Formula & Space group & Case & lab value & Functional & Remark & Highest zone-center phonon frequency [cm⁻¹] \\
\hline
Pb2Sb2O7 & C2/m & at the lattice parameters of Ca2Sb2O7 & - & Hartree-Fock & without LO-TO splitting & 1017 \\
cesium lead bromide CsPbBr3 & R-3c & biaxially strained by +1.5% in the (0001) plane & - & DFT-LDA & without LO-TO splitting & 165 \\
intermetallic HfTiPd2W2 & Imm2 & uniaxial [010] strain of +2.25% & - & HSE06 hybrid DFT & without LO-TO splitting & 280 \\
intermetallic CaIrSn & P4/nmm & biaxially strained by +1.5% in the (001) plane & - & GGA-PBEsol & without LO-TO splitting & 207 \\
LuSbBr6 & C2 & - & - & PBEsol+D3(BJ) & without LO-TO splitting & 204 \\
Ag2GeTe2Se & Cmc21 & - & - & GGA-PBEsol & without LO-TO splitting & 232 \\
ZrSe2I2 & C2/m & biaxially strained by -1% in the (001) plane & - & HSE06+D3(BJ) & without LO-TO splitting & 334 \\
rubidium lithium thallium antimonide RbLiTlSb & R3m & - & - & AM05 & without LO-TO splitting & 362 \\
NaTlS & P3m1 & - & - & PET-OMat-S (machine-learned potential) & without LO-TO splitting & 196 \\
Cd2Zn3S2Te3 & R3m & at 1.5 GPa & - & HSE06 hybrid DFT & without LO-TO splitting & 322 \\
intermetallic Ni3Ag2Bi & P-6m2 & at the lattice parameters of Ni3In2Bi & - & HSE06 hybrid DFT & without LO-TO splitting & 218 \\
BaGaPO & P3m1 & - & - & GGA-PBEsol & without LO-TO splitting & 546 \\
intermetallic Sc2CuAl & P4/mmm & - & - & vdW-DF2 & without LO-TO splitting & 264 \\
Ba2Te2SeS & P1 & +2.4% biaxial (001) strain at constant perpendicular cell length & - & r2SCAN meta-GGA & without LO-TO splitting & 294 \\
indium gallium aluminum arsenide In2Ga2AlAs5 & I-4m2 & - & - & PET-OMat-S (machine-learned potential) & without LO-TO splitting & 347 \\
Ga2AlTe3 & C2/m & -1.2% uniaxial strain along [010] & - & r²SCAN+D3(BJ) & without LO-TO splitting & 383 \\
intermetallic Ti4TaWAl6 & C2/m & - & - & PET-OMat-S (machine-learned potential) & without LO-TO splitting & 328 \\
Ga2PAs & P3m1 & - & - & HISS & without LO-TO splitting & 399 \\
Ag3PO4 & I-42m & - & - & r2SCAN meta-GGA & without LO-TO splitting & 973 \\
Mg3Zn2Se2Te3 & R3m & - & - & PET-OMat-S (machine-learned potential) & without LO-TO splitting & 307 \\
La2LuAlO6 & P21/c & on the lattice of La2LuScO6 & - & GGA-PBEsol & without LO-TO splitting & 587 \\
chalcopyrite ZnGeP2 & I-42d & -1% biaxial strain in the (110) plane & unstrained ZnGeP2 (I-42d): highest zone-centre phonon 399 cm⁻¹ (optical phonon spectroscopy) & HSE06 hybrid DFT & without LO-TO splitting & 409 \\
lead oxide PbO & I4/m & - & - & r2SCAN meta-GGA & without LO-TO splitting & 543 \\
intermetallic Y2In & P63/mmc & [1-100] axis strained by +2.4%, remaining dimensions unchanged & - & r2SCAN meta-GGA & without LO-TO splitting & 161 \\
intermetallic LiScCuAl & F-43m & at the lattice parameters of LiScAuAl & - & MACE-MPA-0 (machine-learned potential) & without LO-TO splitting & 357 \\
Sr2CdAsSb & Cmc21 & biaxially strained by +1.5% in the (010) plane & - & PET-OMat-S (machine-learned potential) & without LO-TO splitting & 153 \\
gallium aluminum arsenide GaAl2As3 & C222 & - & - & GGA-PBEsol & without LO-TO splitting & 377 \\
rock-salt TiN & Fm-3m & +2% biaxial strain in the (111) plane & - & r2SCAN meta-GGA & without LO-TO splitting & 502 \\
calcium iridium boride CaIr3B & Pm-3m & - & - & SevenNet-l3i5 (machine-learned potential) & without LO-TO splitting & 464 \\
LaHBrI & P63mc & - & - & vdW-DF3-opt1 & without LO-TO splitting & 981 \\
α-PbO2-type GeO2 & Pbcn & +3% shear strain between [010] and [100] & unstrained GeO2 (rutile-type, P42/mnm): highest zone-centre phonon 873 cm⁻¹ (300 K, micro-Raman spectroscopy) & GGA-PBEsol & without LO-TO splitting & 788 \\
AcScTeO6 & P312 & uniaxial [0001] strain of +2% & - & MACE-MPA-0+D3(BJ) (machine-learned potential) & without LO-TO splitting & 675 \\